DFT (PBE) run on MgZn6Se7 (R3m) finished: lattice parameter a = 4.080 Å, c-axis length = 70.08 Å, calculated density = 4.780 g cm⁻³, average nearest-neighbor distance = 2.489 Å, smallest first-neighbour distance of selenium = 2.481 Å, maximum distance from Se to its first-shell neighbors = 2.600 Å
DFT (r2SCAN) run on NbZrV2Si4 (Pmm2), at 4 GPa finished: lattice parameter a = 3.533 Å, b lattice parameter = 7.140 Å, c-axis length = 4.683 Å, calculated density = 5.600 g cm⁻³, average nearest-neighbor distance = 2.499 Å, smallest first-neighbour distance of silicon = 2.424 Å
DFT (PBEsol) run on Al4SbAs3 (P-43m) finished: lattice parameter a = 5.802 Å, calculated density = 3.863 g cm⁻³, average nearest-neighbor distance = 2.499 Å, smallest first-neighbour distance of arsenic = 2.484 Å, maximum distance from As to its first-shell neighbors = 2.484 Å
DFT (PBEsol) run on PbSiGe2 (P3m1), -1.6% uniaxial strain along [1-100] finished: lattice parameter a = 4.119 Å, c-axis length = 13.88 Å, calculated density = 6.127 g cm⁻³, average nearest-neighbor distance = 2.484 Å, smallest first-neighbour distance of silicon = 2.352 Å, maximum distance from Si to its first-shell neighbors = 2.686 Å
DFT (r2SCAN) run on HfSnS3O (Cm) finished: lattice parameter a = 8.113 Å, b lattice parameter = 8.478 Å, c-axis length = 7.304 Å, calculated density = 5.430 g cm⁻³, average nearest-neighbor distance = 2.236 Å, conventional unit-cell parameter β = 94.61 degrees
DFT (PBEsol) run on InAlN2 (R-3m) finished: lattice parameter a = 3.075 Å, c-axis length = 15.27 Å, calculated density = 6.762 g cm⁻³, average nearest-neighbor distance = 2.139 Å
DFT (PBEsol) run on PbZrO3 (Pm-3m), at 5 GPa finished: lattice parameter a = 4.103 Å, average nearest-neighbor distance = 2.222 Å, avg. NN distance at the Zr site (6 neighbors) = 2.052 Å; vs measured: PbZrO3 (cubic perovskite, Pm-3m) at ambient pressure: a = 4.161 Å (520 K)
DFT (PBE) run on La2FeAlO6 (R-3), +0.75% biaxial strain in the (0001) plane (remark: not the ground state) finished: lattice parameter a = 5.578 Å, c-axis length = 13.30 Å, calculated density = 6.345 g cm⁻³, average nearest-neighbor distance = 2.044 Å, smallest first-neighbour distance of aluminum = 1.932 Å, maximum distance from Al to its first-shell neighbors = 1.932 Å
DFT (PBE) run on Ho3MnSe6 (Cmc2_1) finished: lattice parameter a = 11.14 Å, b lattice parameter = 13.66 Å, c-axis length = 6.793 Å
PBE+D3(BJ) run on NbW3S8 (P-6m2), +1.2% biaxial strain in the (0001) plane finished: lattice parameter a = 3.226 Å, c-axis length = 24.00 Å, calculated density = 6.914 g cm⁻³, average nearest-neighbor distance = 2.429 Å, smallest first-neighbour distance of niobium = 2.449 Å, maximum distance from Nb to its first-shell neighbors = 2.449 Å
DFT (r2SCAN) run on Pd4Al3Ge (R3) finished: lattice parameter a = 6.924 Å, c-axis length = 8.429 Å, calculated density = 8.247 g cm⁻³, average nearest-neighbor distance = 2.561 Å
DFT (PBE) run on BaSrTiSnO6 (I-4) finished: lattice parameter a = 5.746 Å, c-axis length = 8.157 Å, calculated density = 6.011 g cm⁻³, average nearest-neighbor distance = 2.154 Å
DFT (PBE) run on InGa2AlO6 (R3) finished: lattice parameter a = 5.143 Å, c-axis length = 13.65 Å, calculated density = 6.009 g cm⁻³, average nearest-neighbor distance = 1.953 Å, smallest first-neighbour distance of gallium = 1.949 Å, maximum distance from Ga to its first-shell neighbors = 2.129 Å
DFT (PBE) run on BaHgO2 (R-3m), +2.4% uniaxial strain along [1-100] finished: lattice parameter a = 4.273 Å, c-axis length = 19.52 Å, calculated density = 6.065 g cm⁻³, average nearest-neighbor distance = 2.185 Å, smallest first-neighbour distance of mercury = 1.998 Å, maximum distance from Hg to its first-shell neighbors = 1.998 Å; vs measured: unstrained BaHgO2 (R-3m): a = 4.099, c = 19.355 Å (powder, diffraction)
DFT-LDA run on Sn2GeSi (Pmm2), +1% biaxial strain in the (001) plane finished: lattice parameter a = 4.235 Å, b lattice parameter = 4.295 Å, c-axis length = 5.980 Å, calculated density = 5.162 g cm⁻³, average nearest-neighbor distance = 2.539 Å, smallest first-neighbour distance of silicon = 2.472 Å
DFT (PBE) run on zinc-blende GaN (F-43m) finished: lattice parameter a = 4.549 Å, calculated density = 5.907 g cm⁻³, average nearest-neighbor distance = 1.970 Å, smallest first-neighbour distance of gallium = 1.970 Å, maximum distance from Ga to its first-shell neighbors = 1.970 Å; vs measured: a = 4.503 Å (zinc blende, grown on cubic substrate), density = 6.095 g/cm³ (zincblende)